Compound	Symmetry	Case	Method	Volume [Å³/atom]	experiment
B31 nickel monosilicide	-	+1% uniaxial strain along [010]	PET-MAD-S 1.6 (machine-learned potential)	12	unstrained NiSi (Pnma): volume 12.15 Å³/atom (diffraction)
monoclinic NbW2Mo	P2/m	-1% biaxial strain in the (001) plane	DFT-r2SCAN	16	-
monoclinic YScSi2O7	C2	+0.5% biaxial strain in the (001) plane	PET-OMAD-S (machine-learned potential)	12	-
orthorhombic ZnTiH6	Imma	-	DFT-PBE	9	-